Calculated properties

We ran r²SCAN+rVV10 with the gap of HSE06, with independent particles on Ga2GeTe (space group I-42d) (gap: HSE06) and found that its film thickness required to reach an optical density of 3 at 193 nm is 42 nm, its film n at 193 nm is 1.21 and its extinction coefficient k of the film at 193 nm is 2.63.
When the (100) face of AgMg$_2$InS$_4$ (space group Cm) is calculated with r²SCAN+rVV10 (remark: may be polar), the γ$_{surf}$ is 0.68 J/m^2.
We ran r2SCAN on RaAl(BO3)F2 (space group P-62c) and found that its computed bandgap is 6.66 eV.
We ran r2SCAN on NbMo$_2$C$_2$ (space group R$\bar{3}$m) and found that its shear modulus is 121 GPa and its tensile modulus is 318 GPa.
We ran r²SCAN's bands fitted to HSE06's (with spin-orbit coupling) on Y$_2$BeO$_4$ (space group Pnma) and found that its E$_g$ of the adopted band structure in HSE06 with spin-orbit interaction is 5.76 eV.
We ran r2SCAN on BiIrO$_4$ (space group P2$_1$/c) (remark: the magnetic order is undecided) and found that its largest atom-resolved magnetic moment is 0.39 μ_B, its net magnetization is 0.00 T, its spin polarization ratio at the Fermi energy (absolute value) is 0.00 % and its min(E$_{non}$-FM) − E$_{FM}$ is -3 meV per magnetic atom.
We ran HSE06 on K3GdI6 (space group C2) and found that its computed bandgap is 4.25 eV.
We ran r2SCAN on Sc$_2$Co$_2$Ni$_{15}$ (space group R$\bar{3}$m) and found that its volume per atom is 11.8 A^3/atom.
We ran r2SCAN on Pr$_2$IrZn (space group P2$_1$/m) and found that its ρ$_{calc}$ is 9.02 g/cm³, its E$_{compound}$ − E$_{competing}$ phases is -8 meV per atom and its density of states at the Fermi level is 0.83 per eV per atom.
When Y4Ni2GaGe4 (space group C2/m) is calculated with r2SCAN, the ΔE$_f$ is -0.84 eV atom⁻¹.
When rock-salt TaC (space group Fm-3m) is calculated with PBEsol, the intrinsic resistivity at 300 K is 14.8 uOhm cm. In the lab, it shows a resistivity of 24 μΩ cm (cubic face-centered).
When the (110) surface of ScInS3 (space group I41/amd) is calculated with r2SCAN, the γ$_{surf}$ is 0.44 J/m^2.
We ran anisotropic Eliashberg theory in r²SCAN on Ni2Ga3 (space group P-3m1) and found that its anisotropic Eliashberg Tc with the r2SCAN functional (incl. SOC correction, if any) is 0.0 K.
When Nb$_3$P$_2$ (space group P4/m) is calculated with r²SCAN+rVV10, the B$_0$ is 202 GPa.
When Gd2Os (space group I4/mmm) is calculated with r²SCAN+rVV10, the ρ$_{calc}$ is 10.92 g/cm³, the E$_{compound}$ − E$_{competing}$ phases is 45 meV per atom, the crystal binding energy relative to isolated atoms is 5.86 eV atom⁻¹ and the density of states at the Fermi level is 0.43 per eV per atom.
We ran r²SCAN+rVV10 on the (221) surface of Rb2HgAsBr6 (space group Fm-3m) (remark: perhaps lowered by a distortion) and found that its γ$_{surf}$ is 0.16 J/m^2.
When Ca$_2$VO$_4$ (space group Fd$\bar{3}$m) is calculated with HSE06 (remark: the magnetic order is undecided), the largest atom-resolved magnetic moment is 0.75 μ_B and the net magnetization is 0.00 T.
We ran Boltzmann equation in r²SCAN on Pb$_3$GeO$_5$ (space group P2$_1$) and found that its relative coherence contribution to the lattice thermal conductivity at 300 K (BTE, r2SCAN) is 33.00 %, its lattice thermal conductivity anisotropy ratio κ$_{max}$/κ$_{min}$ at 300 K (BTE, r2SCAN) is 1.24, its smallest eigenvalue of the κ$_L$ tensor at 300 K (r2SCAN-BTE) is 0.81 W/m-K, its mean relative phonon linewidth at 300 K (r2SCAN) is 6.4 % and its directionally averaged lattice contribution to the thermal conductivity at 300 K (DFT, r2SCAN) is 0.88 W/m-K.
We ran rev-vdW-DF2 on Ho$_2$O$_2$(CN$_2$) (space group P$\bar{3}$m1) and found that its ρ$_{calc}$ is 6.97 g/cm³ and its E$_{compound}$ − E$_{competing}$ phases is -63 meV per atom.
We ran r²SCAN+rVV10 on Li$_3$Cd$_8$ (space group R$\bar{3}$m) and found that its hyperbolic bandwidth is 0.00 eV, its chroma in the L*a*b* color space is 4, its color coordinate L* is 88, its color coordinate a* is -2, its CIE b* is -3 and its lowest plasma energy E$_p$ over electric-field directions is 7.02 eV.
When CoAsS (space group Pmn2$_1$) is calculated with HSE06, the computed bandgap is 0.82 eV. Measurements on CoAsS (cobaltite, Pca21) find a band gap of 0.6 eV (298 K).
We ran Boltzmann equation in r²SCAN on Al$_2$SiTe (space group I$\bar{4}$2d) and found that its relative coherence contribution to the lattice thermal conductivity at 300 K (BTE, r2SCAN) is 0.67 %, its lattice thermal conductivity anisotropy ratio κ$_{max}$/κ$_{min}$ at 300 K (BTE, r2SCAN) is 1.10, its smallest eigenvalue of the κ$_L$ tensor at 300 K (r2SCAN-BTE) is 14.77 W/m-K, its average frequency-normalised phonon linewidth at 300 K (Boltzmann transport, r2SCAN) is 0.67 % and its directionally averaged lattice contribution to the thermal conductivity at 300 K (DFT, r2SCAN) is 15.8 W/m-K.
We ran r2SCAN on the (211) face of Ca (space group Im$\bar{3}$m) and found that its γ$_{surf}$ is 0.56 J/m^2.
When MgAlO(BO3) (space group Ccc2) is calculated with r2SCAN, the magnetic moment is 0.00 μB per atom.
When SrMg2Zn3 (space group P6/mmm) is calculated with r2SCAN, the volume per atom is 21.3 A^3/atom.
We ran r²SCAN+rVV10 on Ba2GaGeN (space group P21/m) and found that its volume per atom is 26.6 A^3/atom. Experiment gives it a volume of 26.90 Å³/atom (diffraction).
We ran r²SCAN+rVV10 on Ge$_2$Te$_3$ (space group Cc) and found that its volume per atom is 32.4 A^3/atom.
We ran AMSET without the carriers' screening of phonons (r²SCAN's bands fitted to HSE06's, with spin-orbit coupling) on Zn3BeTe4 (space group I-42m) (temperature: 900, bands: hse06, carriers: holes, doping: 19) and found that its AMSET-calculated hole mobility μ$_h$ at 900 K is 28 cm2/V·s, its AMSET hole mobility along the second-best axis at 900 K is 27 cm2/V·s, its Fröhlich scattering fraction for holes in the impurity-free crystal at 900 K is 92 %, its hole POP scattering rate at 900 K (undoped crystal) is 113.2 per ps, its hole mobility at p = 10¹⁹ cm⁻³ and 900 K (AMSET) is 24 cm2/V·s and its AMSET-predicted p-type electrical conductivity at a carrier density of 10¹⁹ cm⁻³ and T = 900 K is 38 S/cm.
We ran r²SCAN+rVV10 on Mg$_2$CdSe$_3$ (space group Cmc2$_1$) (temperature: 300) and found that its r2SCAN BTE lattice thermal conductivity along c at 300 K is 6.24 W/m-K.
We ran r2SCAN on SrAg2In3 (space group C2/m) and found that its ρ$_{calc}$ is 7.14 g/cm³, its E$_{compound}$ − E$_{competing}$ phases is 29 meV per atom, its crystal binding energy relative to isolated atoms is 2.77 eV atom⁻¹ and its density of states at the Fermi level is 0.33 per eV per atom.
When wurtzite-stannite Li$_2$CdGeS$_4$ is calculated with r2SCAN, the ρ$_{calc}$ is 3.18 g/cm³, the E$_{compound}$ − E$_{competing}$ phases is -10 meV per atom and the crystal binding energy relative to isolated atoms is 3.49 eV atom⁻¹.
We ran HSE06 on Gd2Zr2O7 (space group Fd-3m) and found that its computed smallest direct gap is 4.71 eV and its computed band gap including spin-orbit coupling is 4.59 eV.